* niccolite (NiAs), (101̄0) face, d_slab = 12.6 Å: PET-OMAD-S (machine-learned potential) surface energy per unit area 0.91 J/m²
* ordered Ga₀.₅Al₀.₅N in No. 160: DFT-r2SCAN mean high-frequency relative permittivity 4.810, directionally averaged long-wavelength refractive index 2.193, Δn (n_e − n_o) -0.002; vs observed: Ga0.5Al0.5N (alloy, P63mc): electronic permittivity = 4.4 (film, in the basal plane, infrared ellipsometry)
* wurtzite MgTe in P63mc, (11-20) surface, 6.9 Å film: DFT (LDA) computed E_g (direct) 2.547 eV; vs observed: bulk MgTe (β, wurtzite, P63mc): band gap = 3.49 eV (direct)
* α-PbF₂, (0 1 0) face, d_slab = 9.6 Å: DFT (LDA) conduction band minimum below the vacuum level 2.24 eV
* Ag3 Bi1 In2 O6 in No. 12, (0 1 0) face, d_slab = 15.3 Å: PBEsol0 VBM depth below vacuum 5.98 eV
* MgSnS2 in P4/mmm, (110) surface, 5.6 Å film: DFT-PBE surface energy per unit area 0.14 J/m²
* Hf3ZrS4Se4 in P3m1: HSE06@PBE computed bandgap 1.32 eV
* hexagonal Na₃P in No. 194, (0001) face, d_slab = 17.7 Å: MACE-MPA-0 (machine-learned potential) surface energy per unit area 0.35 J/m²
* InCu3O2 in R-3m, (0001) surface, 6.5 Å film: RPBE conduction band minimum below the vacuum level 3.58 eV
* Pt1 Se2 Te2 Ti1 in No. 6, nanosheet, 2-layer-thick film: rev-vdW-DF2 (remark: doubtful) work function 5.21 eV
* Mg2PdAg in P4/mmm, Pb substituting for Ag, 1 in 8: DFT-r2SCAN mean density of states in a window of roughly ±0.4 eV centred on E_F 0.303 states/eV per atom
* ordered W₀.₅Mo₀.₅Si₂ in No. 12: PET-OMAD-S (machine-learned potential) bulk modulus K 208 GPa
* In3GaAl2N6 in P3m1, Sc substituting for In (site 3 of 3), 1 in 9: DFT (LDA) computed largest gap near E_F 0.515 eV, computed ε(lowest unoccupied) − ε(highest occupied) 0.515 eV
* Li2 Na1 Te3 Tl1 in No. 123: DFT-PBE bulk modulus K 25 GPa
* Ge2 Si1 Sn3 in No. 156, Sb incorporated on the Si sublattice, on 1 of 4 sublattice sites: DFT (LDA) mean density of states in a window of roughly ±0.4 eV centred on E_F 0.202 states/eV per atom
* Ga1 S1, nanosheet: HSE06@PBE conduction band minimum below the vacuum level 3.50 eV
* Cu3Au-type Pt₃Cd: DFT-PBEsol mean density of states in a window of roughly ±0.4 eV centred on E_F 0.799 states/eV per atom
* layered alpha-LiAlO₂, Cd incorporated on the Al sublattice, +1% (0001) biaxial strain ({111} of the parent cubic lattice), 25% Cd-doped: DFT-PBEsol total magnetic moment per cell 0.999 μ_B, max. atomic spin moment m_s 0.148 μ_B
* In1 Mn1 O3 in No. 194, neutral vacant O site (4-fold site), 30 atoms per supercell: DFT-HSE06 (remark: not the ground state) total magnetic moment per cell 24 μ_B, max. atomic spin moment m_s 3.657 μ_B
* ordered Ni₃Ge₀.₅Si₀.₅ in No. 123, neutral vacant Ge site, 32 atoms per supercell: DFT-PBE mean outward relaxation of the nearest neighbours around the defect -0.017 angstrom, greatest distance moved by any host atom 0.058 angstrom
* Ni1 Pt1 Si1 in No. 216, (1 1 0) face, d_slab = 7.7 Å: DFT-PBEsol work function 5.07 eV
* Y2Sc4AlGaN8 in Cmmm: DFT-PBEsol mean nearest-neighbour (NN) distance of gallium for a coordination number of 6 2.264 angstrom
* Mo1 O12 Re3 in No. 123, neutral Re interstitial, 32 atoms per supercell: DFT (LDA) (remark: doubtful) mean density of states in a window of roughly ±0.4 eV centred on E_F 0.248 states/eV per atom
* Nb1 O4 Y1 in No. 13, (0 0 1) face, d_slab = 13.1 Å: revPBE conduction band minimum below the vacuum level 3.66 eV
* MnP-type PtGe in Pnma, (001) surface, 6.0 Å film: AM05 work function 4.58 eV
* MgMnTe2 in P-4m2: RPBE computed largest gap near E_F 2.027 eV, computed ε(lowest unoccupied) − ε(highest occupied) 2.027 eV
* ordered ZnSe₀.₄Te₀.₆ in No. 160, (112̄0) face, d_slab = 6.4 Å: WC (remark: doubtful: it includes the strain energy of another functional's geometry) surface energy per unit area 0.41 J/m²
* BaLaGaO4 in P212121, Cd substituting for Ga, 1 in 4: LAK (remark: doubtful: it includes the strain energy of another functional's geometry) substitutional energy 4.33 eV
* HfZrTi2O8 in Pmmm: DFT-r2SCAN mean nearest-neighbour (NN) distance of zirconium for a coordination number of 6 2.066 angstrom
* Cr in Im-3m, (001) surface, 7.0 Å film: vdW-DF2 (remark: doubtful: it includes the strain energy of another functional's geometry) surface energy per unit area 2.49 J/m²; vs observed: Cr (Im-3m): mean surface energy = 2.3 J/m² (solid at melting point)
* delta′-Ti2N in I41/amd: DFT-PBEsol mean density of states in a window of roughly ±0.2 eV centred on E_F 0.421 states/eV per atom
* pyrite-type HAlO₂, P incorporated on the O sublattice, on 1 of 16 sublattice sites: DFT-PBEsol total magnetic moment per cell 1 μ_B, max. atomic spin moment m_s 0.158 μ_B